{"compound": "tetragonal Hf2TiNbN4", "space_group": "I-4m2, no. 119", "method": "r2SCAN+SOC", "electronic density of states near the Fermi level (within about 0.4 eV) [states/eV per atom]": 0.418}
{"compound": "trigonal LiBa3Nb2O9", "space_group": "P-3m1, no. 164", "system": "neutral Li antisite on the Nb site, 30-site supercell", "method": "HSE06 hybrid DFT", "electronic density of states near the Fermi level (within about 0.4 eV) [states/eV per atom]": 0.568}
{"compound": "Zr2CuSi4", "space_group": "Cmcm", "method": "HSE06 hybrid DFT", "electronic density of states near the Fermi level (within about 0.4 eV) [states/eV per atom]": 0.223}
{"compound": "rhombohedral La6Ir2PtNi", "space_group": "R3, no. 146", "system": "Cu replacing Pt, site fraction 1/4", "method": "DFT (PBEsol)", "electronic density of states near the Fermi level (within about 0.4 eV) [states/eV per atom]": 0.783}
{"compound": "trigonal Zr2Pt3Se10", "space_group": "P-3m1, no. 164", "system": "neutral Se antisite on the Pt site (site 2 of 2), 45-site supercell", "method": "vdW-DF2", "electronic density of states near the Fermi level (within about 0.4 eV) [states/eV per atom]": 0.190}
{"compound": "hexagonal Nb2SSe3", "space_group": "P-6m2, no. 187", "method": "DFT-LDA", "electronic density of states near the Fermi level (within about 0.4 eV) [states/eV per atom]": 0.747}
{"compound": "monoclinic Ti4PbSiN2", "space_group": "P2/m, no. 10", "method": "HISS", "remark": "doubtful: the cells may differ in a second way, such as a distortion that only some of them made, so their differences needn't come from the stated change", "electronic density of states near the Fermi level (within about 0.4 eV) [states/eV per atom]": 0.337, "mixing energy relative to Ti2PbN and Ti2SiN in the R-3m structure [meV per atom]": 36.48}
{"compound": "A15 V3Au", "space_group": "Pm-3n", "system": "Ge substituting for V, 1 in 24", "method": "HSE06 hybrid DFT", "electronic density of states near the Fermi level (within about 0.4 eV) [states/eV per atom]": 0.778}
{"compound": "monoclinic PtAgCu2Al6", "space_group": "Cm, no. 8", "method": "r2SCAN meta-GGA", "electronic density of states near the Fermi level (within about 0.4 eV) [states/eV per atom]": 0.248}
{"compound": "monoclinic Co2Ni2Si3Ge5", "space_group": "Cm, no. 8", "system": "neutral vacancy on the Si sublattice (site 3 of 3), 36-site supercell", "method": "HSE06 hybrid DFT", "electronic density of states near the Fermi level (within about 0.4 eV) [states/eV per atom]": 0.238}
{"compound": "tetragonal Mn2Al", "space_group": "I4/mmm, no. 139", "method": "SCAN+rVV10", "electronic density of states near the Fermi level (within about 0.4 eV) [states/eV per atom]": 0.799}
{"compound": "Ti2GaC MAX phase", "space_group": "P63/mmc, no. 194", "system": "Mn replacing Ga, site fraction 1/8", "method": "HSE06 hybrid DFT", "electronic density of states near the Fermi level (within about 0.4 eV) [states/eV per atom]": 0.299, "spin polarization around the Fermi energy [%]": 4.72, "net spin magnetic moment per cell [Bohr magnetons]": 4.192, "largest on-site spin moment [Bohr magnetons]": 4.475}
{"compound": "tetragonal CaNiCuSi2", "space_group": "I-4m2, no. 119", "method": "MS-B86bl", "electronic density of states near the Fermi level (within about 0.4 eV) [states/eV per atom]": 0.465}
{"compound": "monoclinic Y4CuSeS2", "space_group": "P2/m, no. 10", "system": "Ta replacing Y (next to 2 Cu, 3 S and 1 Se), site fraction 1/16", "method": "r2SCAN+SOC", "electronic density of states near the Fermi level (within about 0.4 eV) [states/eV per atom]": 0.467}
{"compound": "cubic CoPt3", "space_group": "Pm-3m, no. 221", "method": "HSE06 hybrid DFT", "electronic density of states near the Fermi level (within about 0.4 eV) [states/eV per atom]": 0.559, "spin polarization around the Fermi energy [%]": -2.37, "largest on-site spin moment [Bohr magnetons]": 2.485, "measured": "ordered moment = 1.64 μB (for Co, polarized neutron diffraction)"}
{"compound": "monoclinic Sn2Si6C7Ge", "space_group": "Cm, no. 8", "system": "neutral vacancy on the Si sublattice (site 3 of 6), 32-site supercell", "method": "r2SCAN meta-GGA", "remark": "doubtful: the cell, or its vacuum, may be too small for this result", "electronic density of states near the Fermi level (within about 0.4 eV) [states/eV per atom]": 0.199}